{"compound": "rhombohedral NaGaO2", "space_group": "R-3m, #166", "system": "(0001) in-plane biaxial strain of +3%, no out-of-plane cell relaxation", "method": "r2SCAN+rVV10", "energy relative to the unstrained cell [meV/atom]": 21.94, "mean in-plane stress, positive in tension [GPa]": 10.87}
{"compound": "monoclinic ScTaO4", "space_group": "P21/c, #14", "method": "PET-MAD-S 1.6+D3(BJ) (machine-learned potential)", "volume [Å³ per atom]": 12}
{"compound": "tetragonal B2PAs", "space_group": "P-4m2, #115", "system": "(100) in-plane biaxial strain of +1.5%, no out-of-plane cell relaxation", "method": "optB86b-vdW", "energy relative to the unstrained cell [meV/atom]": 6.819, "mean in-plane stress, positive in tension [GPa]": 5.599}
{"compound": "hexagonal HfTa2Ti3N6", "space_group": "P-6m2, #187", "method": "HISS", "volume [Å³ per atom]": 10}
{"compound": "hexagonal FeAl2Si", "space_group": "P63/mmc, #194", "method": "r2SCAN-L", "energy of formation [eV per atom]": -0.3}
{"compound": "SrBePH", "space_group": "P3m1", "method": "r2SCAN meta-GGA", "hole mass (harmonic mean over directions) [m_e]": 0.790}
{"compound": "tetragonal InS", "space_group": "I4/mmm, #139", "method": "vdW-DF3-opt2", "volume [Å³ per atom]": 22, "measured": "InS (Pnnm): volume 23.29 Å³/atom (diffraction)"}
{"compound": "Cr2Ir", "space_group": "Fd-3m", "method": "LDA (VWN)", "computed band gap [eV]": 0.0}
{"compound": "wurtzite CdS", "space_group": "P63mc, #186", "system": "ε_[0001] = -1%, uniaxial", "method": "DFT (PBEsol)", "volume [Å³ per atom]": 25, "measured": "unstrained CdS (P63mc): volume 25.12 Å³/atom (diffraction)"}
{"compound": "tetragonal Sc2RuCd2", "space_group": "I4/mmm, #139", "method": "PET-OMat-S (machine-learned potential)", "shear modulus (Hill average) [GPa]": 37.72, "Young's modulus (Hill average) [GPa]": 96.02, "elastic constant C11 [GPa]": 146.6, "elastic constant C12 [GPa]": 24.88, "elastic constant C13 [GPa]": 53.07, "elastic constant C33 [GPa]": 86.62}
{"compound": "N", "space_group": "C2/c", "system": "-1% uniaxial strain along [001]", "method": "rev-vdW-DF2", "computed smallest direct gap [eV]": 7.356, "measured": "N2 (Pa-3): optical gap 8.5 eV (film, 6 K, VUV absorption)"}
{"compound": "rhombohedral SrCaBi2O6", "space_group": "R3, #146", "system": "(10-10) in-plane biaxial strain of -2.25%, no out-of-plane cell relaxation", "method": "HSE06 hybrid DFT", "computed band gap [eV]": 3.6}
{"compound": "CaMg2PdPt", "space_group": "Cmcm", "method": "HSE06 hybrid DFT", "energy of formation [eV per atom]": -0.8}
{"compound": "tetragonal AgCu2AsO4", "space_group": "I-42m, #121", "method": "MACE-MPA-0 (machine-learned potential)", "remark": "doubtful: it relaxed to a cell whose proportions differ from the given one's by over 8%", "volume [Å³ per atom]": 13}
{"compound": "CaZnF5", "space_group": "C2/c", "system": "on the lattice of SrZnF5", "method": "DFT (PBEsol)", "remark": "without LO-TO splitting", "top optical phonon [cm⁻¹]": 488}
{"compound": "BaInSb", "space_group": "Cmc21", "method": "HSE06 hybrid DFT", "computed band gap [eV]": 0.4}
{"compound": "tetragonal K2GaH5", "space_group": "P4/mmm, #123", "method": "HISS", "computed smallest direct gap [eV]": 2.889, "hole mass (harmonic mean over directions) [m_e]": 0.743, "shear modulus (Hill average) [GPa]": 15.11, "Young's modulus (Hill average) [GPa]": 36.74, "elastic constant C11 [GPa]": 44.16, "elastic constant C12 [GPa]": 1.40}
{"compound": "CdI2-type HfTe2", "system": "P = 0.5 GPa", "method": "rev-vdW-DF2", "density of states within about 0.2 eV of the Fermi level [states/eV per atom]": 0.221, "mean Fermi velocity [10⁵ m/s]": 4.029}
{"compound": "tetragonal Zr5TaSi4", "space_group": "P4/m, #83", "method": "DFT (PBEsol)", "remark": "without LO-TO splitting", "top optical phonon [cm⁻¹]": 426}
{"compound": "cubic Sr8RuIr3", "space_group": "Pm-3m, #221", "method": "HSE06 hybrid DFT", "volume [Å³ per atom]": 32}
{"compound": "orthorhombic ZnHg3Se2Te2", "space_group": "Cmm2, #35", "method": "Stillinger-Weber (force field)", "bulk modulus [GPa]": 50}
{"compound": "monoclinic BaSr3Sn2S8", "space_group": "C2, #5", "method": "r2SCAN meta-GGA", "energy of formation [eV per atom]": -1.7}
{"compound": "rhombohedral Ti2HfMo2", "space_group": "R-3m, #166", "system": "constrained to the Ti2TaMo2 lattice", "method": "DFT (PBEsol)", "computed band gap [eV]": 0.0}
{"compound": "monoclinic Ga2O3", "system": "(010) in-plane biaxial strain of +3%, no out-of-plane cell relaxation", "method": "r2SCAN+D3(BJ)-ATM", "mean electronic relative permittivity": 3.891, "long-wavelength refractive index (mean over directions)": 1.973, "measured": "unstrained Ga2O3 (C2/m): electronic permittivity 3.7 (from n squared), refractive index 1.92 (at 589 nm)"}
{"compound": "tetragonal Ba2IrO4", "space_group": "I4/mmm, #139", "method": "HSE06 hybrid DFT", "lowest optical phonon at the zone centre (negative if imaginary) [cm⁻¹]": 94.80}
{"compound": "monoclinic NiSn", "space_group": "P21/m, #11", "system": "constrained to the CuSn lattice", "method": "DFT (PBEsol)", "lowest optical phonon at the zone centre (negative if imaginary) [cm⁻¹]": 76.06}
{"compound": "rhombohedral NaAg2ScCl6", "space_group": "R-3, #148", "method": "r2SCAN meta-GGA", "highest zone-centre vibration of the computed cell [cm⁻¹]": 284.5, "energy of mixing from Na3ScCl6 and Ag3ScCl6 in the R-3 structure [meV/atom]": -3.187}
{"compound": "rhombohedral ordered AlP0.5Sb0.5", "space_group": "R3m, #160", "system": "P = 2 GPa", "method": "PET-MAD-S 1.6+D3(BJ) (machine-learned potential)", "volume [Å³ per atom]": 24}
{"compound": "fergusonite LuNbO4", "space_group": "C2/c", "method": "DFT-LDA", "computed band gap [eV]": 3.5}
{"compound": "tetragonal BeAl2SiN4", "space_group": "I-42m, #121", "method": "PET-OMAD-S (machine-learned potential)", "bulk modulus [GPa]": 204}
{"compound": "tetragonal Ga2AlSb3", "space_group": "I-4m2, #119", "system": "ε_[100] = +3.6%, uniaxial", "method": "PET-OMat-S (machine-learned potential)", "mean lattice thermal conductivity at 300 K [W/(m K)]": 22.14, "lattice thermal conductivity across the c axis at 300 K [W/(m K)]": 23.80, "mean lattice thermal conductivity at 300 K with a single isotope of each element [W/(m K)]": 22.44}
{"compound": "rhombohedral YMn2Zn", "space_group": "R3m, #160", "method": "BEEF-vdW", "net moment [μB per atom]": 0.0}